HfF4 (P21/c); r2SCAN+rVV10; atomic volume 11.6 A^3/atom; vs lab value: HfF4 (C2/c): volume 11.89 Å³/atom (diffraction)
SmK3Sb2 (P-3m1, trigonal), non-spin-polarized; r2SCAN+rVV10; atomic volume 33.2 A^3/atom
MoGe2P6 (P-1); r2SCAN+rVV10; atomic volume 17.4 A^3/atom
CuNiSi2 (P-4m2, tetragonal); DFT-r2SCAN; atomic volume 13.1 A^3/atom
MnLa2N4 (Pnma, orthorhombic); DFT-r2SCAN; atomic volume 14.3 A^3/atom
Sc3BiTe6 (Pm, monoclinic); r2SCAN+rVV10; atomic volume 31.9 A^3/atom
Sn3Ba3N4 (P-1, triclinic); DFT-r2SCAN; atomic volume 25.6 A^3/atom
RuBa3P3 (P1, triclinic); DFT-r2SCAN; atomic volume 27.8 A^3/atom
MnTiH (P4/nmm, tetragonal); DFT-r2SCAN; atomic volume 11.1 A^3/atom
TiBN2 (Amm2, orthorhombic); DFT-r2SCAN; atomic volume 9.8 A^3/atom
GaCo2B (Cmcm, orthorhombic); DFT-r2SCAN; atomic volume 10.0 A^3/atom
NbGe6 (P21/c, monoclinic); DFT-r2SCAN; atomic volume 20.6 A^3/atom
Al2Ga2ZnAs4S (R3m, rhombohedral); DFT-HSE06; atomic volume 22.4 A^3/atom
BeMgO2 (P41212, tetragonal); DFT-r2SCAN; atomic volume 9.3 A^3/atom
Mo2Nb2SrK3O12 (Fdd2, orthorhombic); DFT-r2SCAN; atomic volume 12.5 A^3/atom
InCuBi2O6 (P-1, triclinic); r2SCAN+rVV10; atomic volume 13.1 A^3/atom
WSb2Se5 (R3m, rhombohedral); r2SCAN+rVV10; atomic volume 26.8 A^3/atom
Ti6NiN7 (C2/m, monoclinic); DFT-r2SCAN; atomic volume 9.4 A^3/atom
NbNiYO5 (P-1, triclinic); r2SCAN+U; atomic volume 11.8 A^3/atom
Cs2Os2O11P2 (R32, rhombohedral); DFT-HSE06; atomic volume 16.1 A^3/atom
Y2RuO7 (Cm); r2SCAN+rVV10; atomic volume 14.3 A^3/atom
In5C3 (P-3m1, trigonal); DFT-r2SCAN; atomic volume 22.9 A^3/atom
beta-mercuric chromate; DFT-r2SCAN; atomic volume 15.0 A^3/atom
Ga3Al5O12 (P-1), no spin; r2SCANh; atomic volume 8.8 A^3/atom